{"formula": "Heusler Ni2MnSn", "sg": "Fm-3m", "observed": "volume 13.85 Å³/atom (diffraction)", "xc": "PBE0", "volume [Å³ per atom]": 13.8}
{"formula": "ThSi2", "sg": "P6/mmm", "observed": "volume 19.35 Å³/atom (diffraction)", "xc": "optB86b-vdW", "volume [Å³ per atom]": 20.4}
{"formula": "antifluorite Li2Se", "sg": "Fm-3m, cubic", "observed": "volume 18.05 Å³/atom (diffraction)", "xc": "r²SCANh", "volume [Å³ per atom]": 17.9}
{"formula": "cubic CsPbCl3", "sg": "Pm-3m, cubic", "observed": "volume 35.22 Å³/atom (diffraction)", "xc": "revTPSS", "volume [Å³ per atom]": 37.2}
{"formula": "alpha-Sm", "sg": "R-3m, rhombohedral", "observed": "volume 33.12 Å³/atom (diffraction)", "xc": "r²SCAN+D4", "volume [Å³ per atom]": 34.1}
{"formula": "hexagonal TaSi2", "observed": "volume 14.47 Å³/atom (diffraction)", "xc": "GGA-PBEsol", "volume [Å³ per atom]": 14.3}
{"formula": "Heusler Ni2VSn", "sg": "Fm-3m", "observed": "volume 13.74 Å³/atom (diffraction)", "xc": "HSEsol", "volume [Å³ per atom]": 13.3}
{"formula": "LiYF4", "sg": "I41/a", "observed": "volume 11.93 Å³/atom (diffraction)", "xc": "rev-vdW-DF2", "volume [Å³ per atom]": 12.1}
{"formula": "antifluorite Mg2Sn", "observed": "volume 25.80 Å³/atom (diffraction)", "xc": "MS2", "volume [Å³ per atom]": 25.8}
{"formula": "Cr2N", "sg": "P-31m, trigonal", "observed": "volume 9.97 Å³/atom (diffraction)", "xc": "revPBE+D3", "volume [Å³ per atom]": 9.4}
{"formula": "gamma-Ni2SiO4", "observed": "volume 9.30 Å³/atom (293 K, diffraction)", "xc": "RPBE", "volume [Å³ per atom]": 9.8}
{"formula": "beta-HfB2O5", "xc": "GGA-PBEsol", "volume [Å³ per atom]": 8.5}